Simulation summary

Q: What does DFT (PBEsol) give for HgKCl3 [Pm-3m]?
A: The Voigt-Reuss-Hill Poisson ratio ν_VRH is 0.373, the longitudinal wave velocity of the polycrystalline aggregate is 3.422 km/s, the aggregate shear-wave velocity VS is 1.542 km/s and the Debye temperature ΘD from the average sound velocity is 169.5 K.

Task: estimate the DFT (PBEsol) result for A15 AuTa3 [Pm-3n].
Answer: Voigt-Reuss-Hill Poisson ratio ν_VRH 0.347, longitudinal wave velocity of the polycrystalline aggregate 4.260 km/s, aggregate shear-wave velocity VS 2.064 km/s and Debye temperature ΘD from the average sound velocity 266.8 K

Task: estimate the r2SCAN meta-GGA result for delta-niobium mononitride (on the lattice of HfN).
Answer: Voigt-Reuss-Hill Poisson ratio ν_VRH 0.309, longitudinal wave velocity of the polycrystalline aggregate 6.869 km/s, aggregate shear-wave velocity VS 3.608 km/s and Debye temperature ΘD from the average sound velocity 531.0 K
As measured, unstrained NbN (Fm-3m) has a Poisson's ratio of 0.26 (sound velocity) and a Debye temperature of 363 K (calorimetric, heat capacity). As measured, unstrained NbN (hexagonal epsilon-NbN, P63/mmc) has a longitudinal speed of sound of 8.77 km/s (ceramic, 300 K, ultrasonic interferometry) and a transverse speed of sound of 4.91 km/s (ceramic, 300 K, ultrasonic interferometry).

Task: estimate the N12 result for TaZrK2O6 [Fm-3m].
Answer: Voigt-Reuss-Hill Poisson ratio ν_VRH 0.259, longitudinal wave velocity of the polycrystalline aggregate 7.314 km/s, aggregate shear-wave velocity VS 4.170 km/s and Debye temperature ΘD from the average sound velocity 580.9 K

Q: What does r2SCAN meta-GGA give for AlNiTcTi [F-43m]?
A: The Voigt-Reuss-Hill Poisson ratio ν_VRH is 0.267, the longitudinal wave velocity of the polycrystalline aggregate is 6.895 km/s, the aggregate shear-wave velocity VS is 3.887 km/s and the Debye temperature ΘD from the average sound velocity is 541.6 K.

Task: estimate the DFT (PBEsol) result for Y3ZrO [Pm-3m].
Answer: Voigt-Reuss-Hill Poisson ratio ν_VRH 0.294

Task: estimate the r2SCAN meta-GGA result for Zr4C [Pm-3m].
Answer: Voigt-Reuss-Hill Poisson ratio ν_VRH 0.305, longitudinal wave velocity of the polycrystalline aggregate 5.725 km/s, aggregate shear-wave velocity VS 3.034 km/s and Debye temperature ΘD from the average sound velocity 373.0 K

Q: What does r2SCAN meta-GGA give for vacancy-ordered double perovskite cesium hexachlorotellurate?
A: The Voigt-Reuss-Hill Poisson ratio ν_VRH is 0.265, the aggregate shear-wave velocity VS is 1.414 km/s and the Debye temperature ΘD from the average sound velocity is 146.6 K.

Task: estimate the DFT (PBEsol) result for In5CdLa [P4/mmm].
Answer: Voigt-Reuss-Hill Poisson ratio ν_VRH 0.325, longitudinal wave velocity of the polycrystalline aggregate 3.279 km/s, aggregate shear-wave velocity VS 1.669 km/s and Debye temperature ΘD from the average sound velocity 187.6 K

Task: estimate the r2SCAN meta-GGA result for nickel diphosphide [Pa-3] (on the lattice of PtP2).
Answer: Voigt-Reuss-Hill Poisson ratio ν_VRH 0.061, longitudinal wave velocity of the polycrystalline aggregate 6.425 km/s, aggregate shear-wave velocity VS 4.394 km/s and Debye temperature ΘD from the average sound velocity 570.0 K

Task: estimate the DFT (PBEsol) result for InSc3O [Pm-3m].
Answer: Voigt-Reuss-Hill Poisson ratio ν_VRH 0.234, longitudinal wave velocity of the polycrystalline aggregate 6.228 km/s, aggregate shear-wave velocity VS 3.668 km/s and Debye temperature ΘD from the average sound velocity 470.7 K

Q: What does DFT (PBEsol) give for Pd7Ge [Fm-3m]?
A: The Voigt-Reuss-Hill Poisson ratio ν_VRH is 0.386, the longitudinal wave velocity of the polycrystalline aggregate is 4.761 km/s, the aggregate shear-wave velocity VS is 2.051 km/s and the Debye temperature ΘD from the average sound velocity is 282.6 K.

Task: estimate the HSE06 hybrid DFT result for V3PtN [Pm-3m].
Answer: Voigt-Reuss-Hill Poisson ratio ν_VRH 0.365, longitudinal wave velocity of the polycrystalline aggregate 6.243 km/s, aggregate shear-wave velocity VS 2.882 km/s and Debye temperature ΘD from the average sound velocity 425.7 K

Task: estimate the r2SCAN meta-GGA result for Ni3Se4 [Fd-3m].
Answer: Voigt-Reuss-Hill Poisson ratio ν_VRH 0.338, longitudinal wave velocity of the polycrystalline aggregate 4.826 km/s, aggregate shear-wave velocity VS 2.385 km/s and Debye temperature ΘD from the average sound velocity 307.3 K

Q: What does HSE06 hybrid DFT give for SrGeH6 [Fm-3m]?
A: The Voigt-Reuss-Hill Poisson ratio ν_VRH is 0.298, the longitudinal wave velocity of the polycrystalline aggregate is 4.614 km/s, the aggregate shear-wave velocity VS is 2.476 km/s and the Debye temperature ΘD from the average sound velocity is 324.4 K.

Task: estimate the DFT (PBEsol) result for half-Heusler NiYSb.
Answer: Voigt-Reuss-Hill Poisson ratio ν_VRH 0.245, longitudinal wave velocity of the polycrystalline aggregate 5.051 km/s, aggregate shear-wave velocity VS 2.936 km/s and Debye temperature ΘD from the average sound velocity 354.5 K

Q: What does DFT (PBEsol) give for PbLu3C [Pm-3m] (on the lattice of Lu3SnC)?
A: The Voigt-Reuss-Hill Poisson ratio ν_VRH is 0.203, the longitudinal wave velocity of the polycrystalline aggregate is 4.055 km/s, the aggregate shear-wave velocity VS is 2.476 km/s and the Debye temperature ΘD from the average sound velocity is 296.8 K.

Task: estimate the DFT (PBEsol) result for NaCs2AsF6 [Fm-3m] (remark: doubtful).
Answer: Voigt-Reuss-Hill Poisson ratio ν_VRH 0.276, aggregate shear-wave velocity VS 2.098 km/s and Debye temperature ΘD from the average sound velocity 268.9 K

Q: What does rVV10 give for C18H19Cl2FeN6O3S2 [Cc]?
A: The Voigt-Reuss-Hill Poisson ratio ν_VRH is 0.338.

Task: estimate the DFT (PBEsol) result for ZnKRbSe [F-43m] (on the lattice of RbKZnTe).
Answer: Voigt-Reuss-Hill Poisson ratio ν_VRH 0.252, longitudinal wave velocity of the polycrystalline aggregate 2.346 km/s, aggregate shear-wave velocity VS 1.351 km/s and Debye temperature ΘD from the average sound velocity 136.2 K

Q: What does r2SCAN meta-GGA give for La6C2InSb [Fm-3m]?
A: The Voigt-Reuss-Hill Poisson ratio ν_VRH is 0.227, the longitudinal wave velocity of the polycrystalline aggregate is 4.355 km/s, the aggregate shear-wave velocity VS is 2.589 km/s and the Debye temperature ΘD from the average sound velocity is 279.6 K.

Q: What does DFT (PBEsol) give for PbCd3Te4 [Pm-3m]?
A: The Voigt-Reuss-Hill Poisson ratio ν_VRH is 0.303, the longitudinal wave velocity of the polycrystalline aggregate is 3.317 km/s, the aggregate shear-wave velocity VS is 1.763 km/s and the Debye temperature ΘD from the average sound velocity is 191.8 K.

Q: What does LDA+SOC give for AgRh7 [Fm-3m]?
A: The Voigt-Reuss-Hill Poisson ratio ν_VRH is 0.293, the longitudinal wave velocity of the polycrystalline aggregate is 6.095 km/s, the aggregate shear-wave velocity VS is 3.296 km/s and the Debye temperature ΘD from the average sound velocity is 459.4 K.

Task: estimate the rVV10 result for Zn4RuY [F-43m].
Answer: Voigt-Reuss-Hill Poisson ratio ν_VRH 0.282, longitudinal wave velocity of the polycrystalline aggregate 4.852 km/s, aggregate shear-wave velocity VS 2.673 km/s and Debye temperature ΘD from the average sound velocity 351.5 K

Q: What does DFT (PBEsol) give for MoRb4S4 [P-43m]?
A: The Voigt-Reuss-Hill Poisson ratio ν_VRH is 0.288, the longitudinal wave velocity of the polycrystalline aggregate is 2.931 km/s, the aggregate shear-wave velocity VS is 1.600 km/s and the Debye temperature ΘD from the average sound velocity is 167.3 K.

Task: estimate the DFT-LDA result for AlTi7N2 [Fm-3m].
Answer: Voigt-Reuss-Hill Poisson ratio ν_VRH 0.293, longitudinal wave velocity of the polycrystalline aggregate 7.981 km/s, aggregate shear-wave velocity VS 4.315 km/s and Debye temperature ΘD from the average sound velocity 600.8 K

Q: What does r2SCAN meta-GGA give for TaRuFeIn [F-43m] (on the lattice of TaRuFeAl)?
A: The Voigt-Reuss-Hill Poisson ratio ν_VRH is 0.301, the longitudinal wave velocity of the polycrystalline aggregate is 6.342 km/s, the aggregate shear-wave velocity VS is 3.382 km/s and the Debye temperature ΘD from the average sound velocity is 470.6 K.

Q: What does HSE06 hybrid DFT give for CrTlCs2F6 [Fm-3m]?
A: The Voigt-Reuss-Hill Poisson ratio ν_VRH is 0.333, the longitudinal wave velocity of the polycrystalline aggregate is 3.163 km/s, the aggregate shear-wave velocity VS is 1.584 km/s and the Debye temperature ΘD from the average sound velocity is 195.3 K.

Task: estimate the DFT-LDA result for IrV7 [Im-3m].
Answer: Voigt-Reuss-Hill Poisson ratio ν_VRH 0.386, longitudinal wave velocity of the polycrystalline aggregate 5.948 km/s, aggregate shear-wave velocity VS 2.564 km/s and Debye temperature ΘD from the average sound velocity 369.6 K

Q: What does DFT (PBEsol) give for CdYCu4 [F-43m]?
A: The Voigt-Reuss-Hill Poisson ratio ν_VRH is 0.300, the longitudinal wave velocity of the polycrystalline aggregate is 4.739 km/s, the aggregate shear-wave velocity VS is 2.532 km/s and the Debye temperature ΘD from the average sound velocity is 341.6 K.

Q: What does DFT (PBEsol) give for TaRuFeAl [F-43m]?
A: The Voigt-Reuss-Hill Poisson ratio ν_VRH is 0.265, the longitudinal wave velocity of the polycrystalline aggregate is 6.200 km/s, the aggregate shear-wave velocity VS is 3.505 km/s and the Debye temperature ΘD from the average sound velocity is 487.4 K.

Q: What does DFT (PBEsol) give for Lu4NO3 [Pm-3m]?
A: The Voigt-Reuss-Hill Poisson ratio ν_VRH is 0.245, the longitudinal wave velocity of the polycrystalline aggregate is 4.988 km/s, the aggregate shear-wave velocity VS is 2.898 km/s and the Debye temperature ΘD from the average sound velocity is 411.2 K.